ScAs (space group P-6m2, no. 187) / DFT (r2SCAN) / enthalpy of formation: -1.28 eV per atom; vs lab value: ScAs (Fm-3m): formation enthalpy -268 kJ/mol (298 K, thermochemical tables)
ordered Cs₂Cd₀.₅Zn₀.₅Sn (space group P4₂/m, no. 84) / r2SCAN+rVV10 / enthalpy of formation: -0.24 eV per atom
Pb₂ThS₄ (space group I-42d, no. 122) / DFT (r2SCAN) / enthalpy of formation: -1.29 eV per atom
Mg₂ZrTa₂O₉ (space group R-3c, no. 167) / hybrid DFT (HSE06) / enthalpy of formation: -3.04 eV per atom
CuO (space group P2/m, no. 10) / r2SCAN+U / enthalpy of formation: -0.78 eV per atom; vs lab value: CuO (monoclinic, C2/c): formation enthalpy -155.2 kJ/mol (298 K)
Y₂Rh (space group Fm-3m, no. 225) / DFT (r2SCAN) / enthalpy of formation: -0.57 eV per atom
Sr₆V₅C₅F₁₂ (space group P-4m2, no. 115) / DFT (r2SCAN) / enthalpy of formation: -2.85 eV per atom
TlBiO2 (space group Pm) / DFT (r2SCAN) / enthalpy of formation: -0.98 eV per atom